First-principles data

AsPTa (space group P2/c), +0.8% uniaxial deformation along [010] by PBEsol -> E_strained − E_unstrained 0.639 meV/atom, axial stress under uniaxial loading (tensile positive) 1.777 GPa
Lu2Sc3GaN6 (space group Pm) by WC (remark: doubtful: it includes the strain energy of another functional's geometry) -> heat of formation -1.64 eV/atom
Al3Co2Cu3 (space group Pmmm) by HSE06 -> calculated E_gap 0.00 eV
Fe2Co2Al3Si (space group P4/mmm), -1% uniaxial strain along [001] by PBEsol -> cell parameter a 2.823 Å, c-axis lattice parameter 11.12 Å, theoretical density 6.345 g/cm^3, average distance from each atom to its closest neighbor 2.402 Å, minimum first-shell distance around Fe 2.417 Å, maximum distance from Fe to its first-shell neighbors 2.449 Å
Ga3Mg2Mn (space group R-3m) by PBEsol -> heat of formation -0.19 eV/atom
NbRu2Mg (space group Fm-3m) by PBEsol -> theoretical density 8.921 g/cm^3, average distance from each atom to its closest neighbor 2.683 Å, cell parameter a 6.195 Å, avg. NN distance at the Mg site (8 neighbors) 2.683 Å
Ba2CrNbO6 (space group Fm-3m), -0.8% uniaxial strain along [111] by PBEsol (remark: not the ground state; doubtful) -> directionally averaged hole effective mass (harmonic mean) 2.760 mₑ
RhPtAl2 (space group Fm-3m), on the lattice of RhNiAl2 by MACE-MPA-0 (machine-learned potential) -> isotropic shear modulus μ (Hill approximation) 60.91 GPa, VRH-averaged elastic modulus E 171.0 GPa, C11 320.4 GPa, C12 283.2 GPa, C44 127.1 GPa, Hill-averaged Poisson ratio 0.404
O6Pb2SnZr (space group Pmm2) by evGW@r2SCAN (remark: doubtful: the step to a band edge, which was taken from another method's bands, may not hold here) -> calculated E_gap 3.70 eV
Ti6AlInN2 (space group P4/mmm) by r2SCAN -> theoretical density 5.304 g/cm^3, average distance from each atom to its closest neighbor 2.231 Å, cell parameter a 4.182 Å, c-axis lattice parameter 8.181 Å, avg. NN distance at the Al site (12 neighbors) 2.872 Å
ordered Cs0.5K0.5CaSb (space group P4mm) by HSE06 -> calculated E_gap 2.08 eV
C14H18Au2Cl4N2 (space group C2/m) by TPSS (remark: doubtful: it includes the strain energy of another functional's geometry) -> heat of formation -0.16 eV/atom
ordered AsSbSe1.5Te1.5 (space group Imm2) by PBEsol -> average DOS within approximately ±0.2 eV of the Fermi level 0.578 states/eV per atom
As3Ga4N (space group Cm), at 10 GPa by r2SCAN -> maximum distance from As to its first-shell neighbors 2.457 Å, volume change -9.022 %
CoPt2Y2 (space group Immm), at 15 GPa by PBEsol -> calculated E_gap 0.00 eV
NpIr2Ge2 (space group I4/mmm) by r2SCAN+SOC -> calculated E_gap 0.00 eV
AlH6Rh (space group R-3m) by MS0 -> V/N 6.7 Å3/atom
InU (space group P4/mmm) by HSE06 (remark: doubtful: it relaxed to a cell whose proportions differ from the given one's by over 8%) -> magnetic moment per atom 1.58 μB/atom
Co3Cr (space group Pmmn) by PBEsol+SOC (remark: doubtful) -> magnetic moment per atom 0.29 μB/atom
NiO4Pb3 (space group R-3c) by PBEsol (remark: doubtful) -> effective mass of electrons 1.22 mₑ
Y3Ga5O12 (space group Ia-3d) by HSE06 -> calculated minimum direct band gap 5.359 eV; vs measured: optical gap = 5.5 eV (295 K, absorption onset)
AlLiNbRh (space group F-43m) by rSCAN -> V/N 14.4 Å3/atom
CsKCdPb (space group Ama2) by B1WC -> calculated E_gap 0.84 eV
Cl6HgRbTl (space group P312), same cell size and shape as CsHgTlCl6 by PET-OMAD-S (machine-learned potential) -> isotropic shear modulus μ (Hill approximation) 3.37 GPa, VRH-averaged elastic modulus E 9.19 GPa, C11 20.25 GPa, C12 13.32 GPa, C13 4.91 GPa, C33 16.54 GPa